Computed values

crystal, space group, case, functional, result, experimental value
Ti3Cu4, I4/mmm, -, GAM, ΔHf -0.03 eV/atom, formation enthalpy = -68 kJ/mol (calorimetry)
hexagonal molybdenum phosphide, -, +1.5% biaxial strain parallel to (11-20), DFT (LDA), volume per atom 14.2 Å³/atom, unstrained MoP (P-6m2): volume = 14.35 Å³/atom (diffraction)
LaNiPtSi, No. 160, -, r²SCAN+rVV10, density of states within about 0.2 eV of the Fermi energy 0.452 states/eV per atom; mean Fermi velocity ⟨vF⟩ 5.756 10⁵ m/s, -
Bi2S2Se, R3m, -, PBEsol+D3(BJ), ΔHf -0.56 eV/atom, -